Formula	Space group	System	Method	Remark	Result	lab value
tetragonal BaCuHfO4	I4mm, #107	8 GPa	PET-OMAD-S (machine-learned potential)	-	volume 12.5 Å³/atom	-
LaYH6O6	P-6	-	MACE-MPA-0 (machine-learned potential)	-	formation energy -2.10 eV/atom	-
monoclinic CaGe4HfRu4	C2/m, #12	+2.4% [001]/[010] shear strain	PBE	-	computed band gap 0.00 eV	-
hexagonal In6Ni4Rb	P-6m2, #187	-	SevenNet-l3i5 (machine-learned potential)	-	bulk modulus 61 GPa	-
ZrSiO4	F-43m	-	HSEsol	-	computed band gap 6.48 eV	ZrSiO4 (I41/amd): band gap 7.1 eV (estimate from synchrotron-excited luminescence spectra)
WSe3	P21/c	-	PBE	-	computed band gap 0.32 eV	-
rhombohedral BrClCs2	R-3m, #166	-	PBEsol	-	shear modulus (Hill average) 6.17 GPa; Young's modulus (Hill average) 16.07 GPa; elastic constant C11 21.46 GPa; elastic constant C12 7.94 GPa; elastic constant C13 11.35 GPa	-
In4Te2SeS	-	sheet	LDA	doubtful	ionization potential 5.40 eV	-
trigonal SSe5Zn6	P3m1, #156	-	PET-MAD-S 1.6 (machine-learned potential)	-	lowest optical phonon at the zone centre (negative if imaginary) 33.48 cm⁻¹	-
monoclinic CGe7	C2/m, #12	-	GFN1-xTB (tight binding)	without LO-TO splitting	highest zone-center phonon 391 cm-1	-
monoclinic Li4Mg	C2/m, #12	under biaxial strain of +3% in the (001) plane	PBE+D3(BJ)	-	density of states within about 0.2 eV of the Fermi level 0.501 states/eV per atom	-
hexagonal Fe6Ge6Zr	P6/mmm, #191	antiferromagnetic order between adjacent (0001) planes	r2SCAN	-	magnetic moment 0.00 μB/atom	-
monoclinic Cl8Hg2KY	Cm, #8	same cell size and shape as KYCd2Cl8	PBE	-	computed band gap 1.97 eV	-
tetragonal O6PbSr2Ti	I4/m, #87	-	SevenNet-0+D3(BJ) (machine-learned potential)	-	lowest optical phonon at the zone centre (negative if imaginary) -65.42 cm⁻¹	-
rhombohedral Bi2S3Sb2Se3	R3m, #160	1 GPa	PBE+D3(BJ)	-	volume 25.2 Å³/atom	-
trigonal HfS6Zr2	P-3m1, #164	-	PBEsol	-	lowest optical phonon at the zone centre (negative if imaginary) 38.85 cm⁻¹	-
trigonal MgO2Zn	P3m1, #156	-1.5% uniaxial strain parallel to [1-100]	GW (G₀W₀@LDA)	-	computed smallest direct gap 3.626 eV	MgO2Zn (alloy, P63mc): band gap 4.5 eV (film)
hexagonal SeZn	P6222, #180	-	PBEsol	-	volume 20.2 Å³/atom	SeZn (F-43m): volume 22.55 Å³/atom (diffraction)
orthorhombic InO4V	Cmmm, #65	-	LAK	-	hole mass (harmonic mean over directions) 1.964 m_e	-
orthorhombic AsGa3P2	Imm2, #44	-1.2% uniaxial strain parallel to [001]	PET-OMAD-S+D3(BJ) (machine-learned potential)	-	energy relative to the unstrained cell 0.683 meV/atom; uniaxial stress, positive in tension -0.885 GPa	-
trigonal Ca2ClP	P3m1, #156	-	PET-MAD-S 1.6 (machine-learned potential)	-	bulk modulus 39 GPa	-
NaLiSe	P4/nmm	-	PBEsol	-	electron effective mass 0.25 m_e	-
orthorhombic HfS4Zr	Cmmm, #65	-	PBEsol	-	formation energy -1.50 eV/atom	-
monoclinic Be2CdO4Zn	Pm, #6	-	PBE	-	electron effective mass 0.31 m_e	-
tetragonal Cu2LiNaSe2	P4mm, #99	+3% uniaxial strain parallel to [001]	PW91	-	computed smallest direct gap 0.255 eV	-
NiSi2	Fm-3m	-	vdW-DF2	-	elastic constant C44 54.07 GPa; Poisson's ratio (Hill average) 0.343; longitudinal speed of sound in a polycrystal 6.159 km/s; transverse speed of sound in a polycrystal 3.010 km/s; elastic Debye temperature 412.0 K	-
orthorhombic O3PbZr	Cmcm, #63	+1.6% uniaxial strain parallel to [100]	PBEsol	-	volume 14.0 Å³/atom	unstrained O3PbZr (Pbam): volume 14.27 Å³/atom (100 K, diffraction)
monoclinic Cd2Te3Zn	Cm, #8	-1% uniaxial strain parallel to [001]	PBE	-	longest distance from Zn to its first shell of neighbours 2.743 Å; mean transverse strain 0.316 %	-
InAl2GaP3Sb	P1	on the lattice of InAl2GaAs3Sb	vdW-DF-cx	-	electron effective mass 0.08 m_e	-
trigonal IMg2P	P3m1, #156	-	PET-MAD-S 1.6 (machine-learned potential)	-	lowest optical phonon at the zone centre (negative if imaginary) 70.85 cm⁻¹	-
rutile F2Zn	-	+1.5% uniaxial strain parallel to [001]	LDA	-	hole mass (harmonic mean over directions) 2.830 m_e; energy relative to the unstrained cell 0.975 meV/atom; uniaxial stress, positive in tension 1.843 GPa	-
CaO2Sn	-	nanosheet, ε_biax = -1.6% in plane	PBE	-	energy relative to the unstrained cell 3.278 meV/atom; mean in-plane stress, positive in tension -0.780 N/m	-